{"formula": "Ca2SnO4 (calcium orthostannate)", "sg": "Pbam, no. 55", "xc": "HSE06 hybrid DFT", "lattice thermal conductivity in its best direction at 300 K by the Boltzmann equation in HSE06 [W/(m K)]": 15.93}
{"formula": "trirutile magnesium tantalate", "observed": "static permittivity 30.5 (powder, microwave dielectric measurement)", "xc": "r2SCANh", "static permittivity": 30.3}
{"formula": "MgNi4O8 (magnesium nickel oxide)", "sg": "R-3m, no. 166", "case": "element: Ni", "xc": "PBEsol+U+V (U and V by linear response)", "band gap by PBEsol+U+V [eV]": 1.39}
{"formula": "AlNb3N4 (aluminum niobium nitride)", "sg": "Pm-3m, no. 221", "xc": "r2SCAN meta-GGA", "net moment [μB per atom]": 0.00}
{"formula": "TmP", "sg": "Fm-3m", "xc": "isotropic Eliashberg theory in r2SCAN", "superconducting temperature by isotropic Eliashberg theory [K]": 0.0}
{"formula": "Zr3TaC4 (zirconium tantalum carbide)", "sg": "Pm-3m, no. 221", "xc": "isotropic Eliashberg theory in r2SCAN", "superconducting temperature by isotropic Eliashberg theory [K]": 1.6}
{"formula": "Ca2HfO4 (calcium hafnium oxide)", "sg": "P42/ncm, no. 138", "case": "(1 1 0) surface plane", "xc": "r2SCAN meta-GGA", "surface energy [J/m²]": 1.19}
{"formula": "Be2 Ge1 N4 Si1", "sg": "I-4, no. 82", "xc": "r2SCAN meta-GGA", "volume [Å³ per atom]": 8.8}
{"formula": "Ge3 Sb1 Te6", "sg": "P21/m, no. 11", "case": "(2 0 -3) surface plane", "xc": "r2SCAN+rVV10", "surface energy [J/m²]": 0.23}
{"formula": "CuInSnS4 (copper indium tin sulfide)", "sg": "Imma, no. 74", "observed": "CuInSnS4 (alloy, Fd-3m): band gap 1.58 eV (80 K, photoluminescence)", "xc": "DD-r2SCANH with spin-orbit coupling", "theoretical band gap [eV]": 1.31}
{"formula": "CaBe2N2 (calcium beryllium nitride)", "sg": "I4/mcm, no. 140", "xc": "MPB, on r2SCAN with the gap of HSE06", "least pitch of two waveguides at 1310 nm [nm]": 1847}
{"formula": "Br5 Ca4 P1", "sg": "C2/m, no. 12", "xc": "HSE06 hybrid DFT", "theoretical band gap [eV]": 2.94}